NiHfAs2 (P-3m1) | r²SCAN+rVV10 | volume 16.6 Å^3/atom
MoCu2O6 (P4_2/mnm) | r2SCAN | volume 10.2 Å^3/atom
L21 GaTaNi2 | r2SCAN | volume 13.0 Å^3/atom; vs experiment: volume 13.05 Å³/atom (diffraction)
Zn5AgC3 (Pc) | r2SCAN | volume 13.3 Å^3/atom
SnFeNiMgSe4 (P6_3mc) | HSE06+D3 | volume 19.7 Å^3/atom
ZrBi2CaS6 (C2/m) | r2SCAN | volume 26.8 Å^3/atom
NbRh2NaO6 (Pnma) | r2SCAN | volume 11.4 Å^3/atom
YCrSbO6 (P-31c) | r²SCAN+U | volume 12.2 Å^3/atom
Ga5CaSi3 (P2_1/m) | r2SCAN | volume 20.4 Å^3/atom
Al2N (P3m1) | r2SCAN | volume 12.7 Å^3/atom
CaI2 (Pbcn) | r2SCAN | volume 41.6 Å^3/atom
In2SnO5 (Cc), no spin | r2SCAN | volume 12.7 Å^3/atom